{"formula": "InAl5As6", "sg": "C2, no. 5", "case": "neutral point defect V(In), 48-atom supercell", "xc": "r2SCAN+D3(BJ)", "net spin moment of the cell [μB]": 3, "largest spin moment on one atom [μB]": 0.326}
{"formula": "Hf2Mn3Ga (10-10)", "sg": "P6_3/mmc, no. 194", "case": "film 12.7 angstroms in thickness", "xc": "HSEsol", "calculated band gap [eV]": 0.00}
{"formula": "Bi2CN17", "sg": "P1, no. 1", "case": "middle one of the dopant pairs", "xc": "DFT (LDA)", "calculated widest gap near the Fermi level [eV]": 0.704, "calculated gap between filled and empty levels [eV]": 0.704}
{"formula": "CaMgCu", "sg": "Pbcm, no. 57", "xc": "DFT (r2SCAN)", "lattice constant a [Å]": 5.795, "lattice constant b [Å]": 7.844, "lattice constant c [Å]": 6.065}
{"formula": "TiAuAl (11-20)", "sg": "P-6m2, no. 187", "case": "film 10.9 angstroms in thickness", "xc": "hybrid DFT (HSE06)", "density of states within about 0.2 eV of the Fermi level [states/eV per atom]": 0.535}
{"formula": "CdHg5SeTe5", "sg": "P1, no. 1", "xc": "hybrid DFT (HSE06)", "calculated gap between filled and empty levels [eV]": 0.096}
{"formula": "TaPd2", "sg": "Immm", "case": "(100) surface, 4.3 Å film", "xc": "mBEEF", "calculated band gap [eV]": 0.00}
{"formula": "MgScRhPd (110)", "sg": "F-43m, no. 216", "case": "film 6.7 angstroms in thickness", "xc": "r2SCAN+SOC", "surface energy [J/m²]": 1.48}
{"formula": "SrMgRh4", "sg": "F-43m", "case": "neutral Rh vacancy, 24-atom cell, from the pure elements", "xc": "DFT (PBEsol)", "formation energy [eV]": 1.06}
{"formula": "inverse Heusler Fe2CoGe", "xc": "OFR2", "density of states within about 0.4 eV of the Fermi level [states/eV per atom]": 0.594, "spin polarisation near the Fermi level [%]": 1.63, "largest spin moment on one atom [μB]": 2.678}
{"formula": "CdZrF6", "sg": "Fm-3m", "case": "(001) surface, 8.4 Å film", "xc": "HSEsol", "calculated smallest direct gap [eV]": 7.761}
{"formula": "InAl4PAs4", "sg": "R3m", "case": "Ge substituting for As (site 3 of 4), 1 in 16", "xc": "r2SCAN+rVV10", "substitution energy [eV]": 1.95}
{"formula": "ordered Ga0.5Al0.5P (001)", "sg": "P2_1/m, no. 11", "case": "film 19.3 angstroms in thickness", "xc": "DFT (r2SCAN)", "ionization energy [eV]": 4.96}
{"formula": "IrCo2Al (110)", "sg": "P4/mmm, no. 123", "case": "film 7.4 angstroms in thickness", "xc": "hybrid DFT (HSE06)", "remark": "doubtful", "density of states within about 0.2 eV of the Fermi level [states/eV per atom]": 0.265}
{"formula": "In3As2Sb", "sg": "Cmc21", "case": "(110) surface, 13.0 Å film", "xc": "MACE-MPA-0 (machine-learned potential)", "surface energy [J/m²]": 0.39}
{"formula": "BaMnP (100)", "sg": "P4/nmm, no. 129", "case": "film 5.7 angstroms in thickness", "xc": "DFT (PBEsol)", "surface energy [J/m²]": 1.09}
{"formula": "BaMgPt2In", "sg": "I-4m2, no. 119", "case": "point defect Ni(Pt), 25% Ni doping", "xc": "DFT (PBEsol)", "density of states within about 0.4 eV of the Fermi level [states/eV per atom]": 0.519}
{"formula": "Zr3Ti2Pt3", "sg": "P6_3/mcm, no. 193", "case": "neutral point defect V(Pt), 32-atom supercell", "xc": "DFT (r2SCAN)", "mean outward shift of the defect site's first shell of neighbours [Å]": 0.006, "largest shift of a host atom [Å]": 0.384}
{"formula": "Sn2Si5C", "sg": "I-4", "xc": "DFT (r2SCAN)", "formation energy [eV per atom]": 0.21}
{"formula": "Au6CuIn3", "sg": "R-3, no. 148", "case": "point defect Pd(Au) (next to 5 Au, 1 Cu and 5 In), substituted fraction x = 1/24", "xc": "DFT (r2SCAN)", "density of states within about 0.4 eV of the Fermi level [states/eV per atom]": 0.302}
{"formula": "Ga5Al2Sb7", "sg": "I-4m2", "case": "Ge substituting for Sb (site 4 of 4), 1 in 14", "xc": "PET-OMAD-S+D3(BJ) (machine-learned potential)", "substitution energy [eV]": 0.51}
{"formula": "ordered Hf0.75Ti0.25As", "sg": "P3m1, no. 156", "xc": "PET-OMat-S (machine-learned potential)", "bulk modulus [GPa]": 124}
{"formula": "Pd2Au8Ag (110)", "sg": "C2/m, no. 12", "case": "film 7.8 angstroms in thickness", "xc": "hybrid DFT (HSE06)", "calculated band gap [eV]": 0.00}
{"formula": "ZrNi3Ge2", "sg": "P63/mmc", "case": "neutral Ni vacancy (7-fold site), 36-atom cell, from the pure elements", "xc": "MACE-MPA-0 (machine-learned potential)", "formation energy [eV]": 0.91}
{"formula": "Te3Se8IO3", "sg": "P1, no. 1", "case": "distant dopant pair", "xc": "DFT (LDA)", "remark": "doubtful: it includes the strain energy of another functional's geometry", "interaction energy of the pair (negative for attraction) [eV]": -0.680}
{"formula": "CdAlCl4", "sg": "P-1, no. 2", "case": "two-dimensional (2D) nanosheet, 2L", "xc": "r2SCAN+rVV10", "ionization energy [eV]": 6.70}
{"formula": "BaV2P2", "sg": "I4/mmm, no. 139", "case": "point defect C(P), substituted fraction x = 1/10", "xc": "DFT (PBEsol)", "density of states within about 0.4 eV of the Fermi level [states/eV per atom]": 0.664}
{"formula": "Rb2CdO2", "sg": "Pbcn, no. 60", "xc": "DFT (r2SCAN)", "lattice constant a [Å]": 10.61, "lattice constant b [Å]": 6.394, "lattice constant c [Å]": 6.294, "density [g/cm³]": 4.906, "mean distance to the nearest neighbour [Å]": 2.434, "shortest distance between two atoms [Å]": 2.202, "measured": "a = 10.45 Å (X-ray diffraction, on the paper's own axes)"}
{"formula": "Pt2NiSi4 (10-11)", "sg": "R-3m, no. 166", "case": "film 9.7 angstroms in thickness", "xc": "mBEEF", "work function [eV]": 5.07}
{"formula": "Hf6HgBiPb", "sg": "P-6, no. 174", "xc": "DFT (PBEsol)", "volume [Å³ per atom]": 22.0}
{"formula": "ordered MoS1.5Te0.5", "sg": "Pmm2, no. 25", "case": "point defect In(Mo) (site 4 of 4), substituted fraction x = 1/8", "xc": "r2SCAN+rVV10", "substitution energy [eV]": 4.43}
{"formula": "Sn5S6Se4", "sg": "P-3m1", "xc": "HSE06+D3(BJ)", "calculated widest gap near the Fermi level [eV]": 1.239, "calculated gap between filled and empty levels [eV]": 1.239, "measured": "SnS1.2Se0.8 (alloy, P-3m1): band gap 1.71 eV (300 K, piezoreflectance)"}